With DFT (PBEsol), we obtain for Ba₂IrNiO₆ (Fm3̄m, cubic) (biaxial ε∥ = +3%, (001) plane) a lowest optical-branch frequency at the BZ center (negative for an imaginary mode) of 90.86 cm-1.

Measurements on Ga2MgO4 (spinel, Fd-3m) find a refractive index of 2 (single crystal, at 300 nm, ellipsometry). Calculations on Ga₂MgO₄ (Cmcm, orthorhombic) with r2SCAN meta-GGA yield a lowest optical-branch frequency at the BZ center (negative for an imaginary mode) of 55.57 cm-1, a relative permittivity εr (electronic contribution, averaged over directions) of 3.801 and a long-wavelength index of refraction (isotropic average) of 1.950.

In experiments on CdCu2S4Si (Pmn21), the volume is 19.24 Å³/atom (diffraction). With HSE06 hybrid DFT, we obtain for CdCu₂S₄Si (Pc, monoclinic) a volume of 19.6 Å^3/atom.

With PET-OMAD-S+D3(BJ) (machine-learned potential), we obtain for S₃Se₃Sn₂Ti (P3m1, trigonal) a formation energy per atom of -0.71 eV atom⁻¹.